DyZn5 (P6/mmm): theory against experiment

### Volume
| source | value | notes |
|---|---|---|
| r²SCAN+rVV10 | 16.22 Å³/atom | calculated |
| r²SCAN | 16.45 Å³/atom | calculated |
| expt. | 17.75 Å³/atom | diffraction |